orthorhombic Ti$_{2}$Ni$_{2}$Ga intermetallic (Cmmm) / SevenNet-l3i5 (machine-learned potential) (remark: doubtful: it relaxed to a cell whose proportions differ from the given one's by over 8%; without LO-TO splitting) / ω$_{max}$(Γ) 282 cm-1
hexagonal TiN (titanium nitride) (P$\bar{6}$2m), constrained to the TiO lattice / HISS (remark: without LO-TO splitting) / ω$_{max}$(Γ) 824 cm-1
hexagonal SrRh$_{3}$Zn$_{2}$ intermetallic (P6/mmm) / r2SCAN+rVV10 / density of states within about 0.2 eV of the Fermi energy 0.988 states/eV per atom
orthorhombic CoPtCu intermetallic (Imm2) / OFR2 / cell volume per atom 12.5 Å³ per atom
InGaSeS (Pm) / DFT-PBEsol / formation enthalpy -0.44 eV atom⁻¹
orthorhombic Ag$_{2}$S (silver sulfide) (Cmcm) / DFT-PBEsol (remark: without LO-TO splitting) / ω$_{max}$(Γ) 294 cm-1
rhombohedral potassium bismuth selenide KBiSe$_{2}$ (R3m), at a pressure of 4.5 GPa / MACE-MPA-0+D3(BJ) (machine-learned potential) / cell volume per atom 27.4 Å³ per atom [lab value: KBiSe2 (R-3m) at ambient pressure: volume = 30.22 Å³/atom (298 K, diffraction)]
hexagonal GaBNAs (P$\bar{6}$m2), biaxially strained by +1% in the (0001) plane / DFT (LDA) / strain energy E$_{s}$ 5.050 meV/atom / average in-plane stress (tensile positive) 5.109 GPa
trigonal HfSnS$_{2}$Te$_{2}$ (P3m1) / r2SCAN+rVV10 / cell volume per atom 26.9 Å³ per atom
tetragonal HfZr$_{3}$Pd$_{2}$ intermetallic (P4mm) / DFT-r2SCAN / formation enthalpy -0.51 eV atom⁻¹
rhombohedral InAl$_{3}$P$_{2}$As$_{2}$ (R3m), at a pressure of 6 GPa / DFT-r2SCAN (remark: without LO-TO splitting) / ω$_{max}$(Γ) 489 cm-1
monoclinic hafnium titanium oxide HfTi$_{3}$O$_{8}$ (P2/m) / DFT-r2SCAN / lattice constant a 4.648 Å / unit-cell parameter b 3.032 Å / c-axis length 9.305 Å / theoretical density 5.700 g/cm^3 / average nearest-neighbor distance ⟨d$_{NN}$⟩ 1.973 Å / conventional unit cell angle β 90.15 degrees
rhombohedral CuCNSe (R3m) / EV93 / average ε$_{∞}$ 4.660 / long-wavelength index of refraction (isotropic average) 2.159 / birefringence n$_{∥}$ − n$_{⊥}$ relative to the optic axis 0.502
Y2PdGe (Amm2) / PET-OMat-S (machine-learned potential) / bulk modulus B$_{0}$ 79 GPa
rhombohedral InC$_{3}$O$_{6}$H$_{3}$ (R3m) / DFT-PBEsol / average electron effective mass 0.58 m0
orthorhombic Sn$_{2}$Si$_{2}$CGe$_{3}$ (Amm2) / BLYP (remark: doubtful: it includes the strain energy of another functional's geometry) / formation enthalpy 0.42 eV atom⁻¹
cubic TiIrCoAl intermetallic (F$\bar{4}$3m) / DFT-PBEsol / elastic stiffness coefficient c$_{12}$ 177.6 GPa / elastic stiffness coefficient c$_{44}$ 128.5 GPa / largest atomic spin magnetic moment 0.929 Bohr magnetons / polycrystalline Poisson's ratio ν (Hill average) 0.308 / longitudinal acoustic velocity (polycrystalline average) 5.816 km s⁻¹ / polycrystalline shear wave velocity 3.060 km s⁻¹
trigonal SiBiTe$_{3}$ (P$\bar{3}$1m) / TASK / m$_{h}$* (harmonic average over directions) 0.961 m0
MgCd2Zn2S5 (Imm2), -0.5% biaxial strain in the (001) plane / DFT-r2SCAN (remark: without LO-TO splitting) / ω$_{max}$(Γ) 393 cm-1
orthorhombic AlScZr$_{2}$ intermetallic (Pmm2) / DFT (LDA) / formation enthalpy -0.23 eV atom⁻¹
rhombohedral Co$_{2}$Ge$_{2}$STe$_{3}$ (R3m) / SevenNet-0 (machine-learned potential) / min. optical phonon freq. at Γ (imag. as negative) 21.25 cm-1
tetragonal Sr$_{3}$CaLi$_{2}$ intermetallic (P4/mmm) / DFT-r2SCAN / calculated band-gap energy 0.00 eV
tetragonal tantalum aluminum gallium germanide Ta$_{8}$AlGaGe$_{2}$ (P422), biaxially strained by +1.2% in the (001) plane / DFT-r2SCAN / cell volume per atom 17.0 Å³ per atom
rhombohedral Mg$_{2}$Zn$_{3}$S$_{3}$Se$_{2}$ (R3m) / DFT-PBEsol / cell volume per atom 21.7 Å³ per atom
monoclinic SrInClBr$_{2}$ (P2$_{1}$/m), biaxially strained by +1.2% in the (001) plane / HSE12s / calculated band-gap energy 3.64 eV
tetragonal calcium rhodium cobalt phosphide CaRhCoP$_{2}$ (I$\bar{4}$m2) / MACE-MPA-0 (machine-learned potential) / formation enthalpy -0.90 eV atom⁻¹
InAlGe2 (P4/mmm) / rev-vdW-DF2 (remark: doubtful) / density of states within about 0.2 eV of the Fermi energy 0.397 states/eV per atom / Fermi velocity averaged over the Fermi surface 10.23 10⁵ m/s
orthorhombic magnesium tin selenide MgSn$_{3}$Se$_{4}$ (Cmmm) / DFT-PBEsol / formation enthalpy -0.61 eV atom⁻¹
tetragonal gallium aluminum nitride Ga$_{2}$AlN$_{3}$ (I$\bar{4}$m2) / TASK / calculated band-gap energy 3.60 eV [lab value: Ga2AlN3 (alloy, P63mc): band gap = 4.09 eV (film, photoluminescence peak)]
monoclinic sodium strontium lanthanum selenide NaSr$_{2}$LaSe$_{4}$ (P2/m), biaxially strained by -0.5% in the (001) plane / MS1 / cell volume per atom 29.7 Å³ per atom
LiCo2GaSe4 (I-42m) / DFT-PBEsol / cell volume per atom 20.8 Å³ per atom
orthorhombic TaMoCuPt intermetallic (Pmmm) / optB88-vdW / density of states within about 0.2 eV of the Fermi energy 0.953 states/eV per atom / Fermi velocity averaged over the Fermi surface 3.738 10⁵ m/s